Calculations on a Ta atom occupying a Sc lattice site in tetragonal Ga<sub>5</sub>RuSc (P4/mmm) (substitution level 1/4) with DFT (PBEsol) yield a density of states within about 0.4 eV of the Fermi energy of 0.370 states/eV per atom.
With DFT (PBEsol), we obtain for neutral interstitial Al in cubic Al<sub>8</sub>Ir<sub>4</sub>V<sub>3</sub> (Pm-3m) (30-atom host supercell, chemical potentials taken from the elemental phases) a defect formation energy of 0.59 eV.
Calculations on tetragonal Ir<sub>3</sub>Rh (I4/mmm) with r2SCAN+rVV10 yield a density of states within about 0.2 eV of the Fermi energy of 0.956 states/eV per atom.
In the lab, Cu2MgY2 (P4/mbm) shows a volume of 21.76 Å³/atom (diffraction). Calculations on tetragonal Cu<sub>2</sub>MgY<sub>2</sub> (P4/mbm) with DFT (r2SCAN) yield an atomic volume of 21.6 A^3/atom.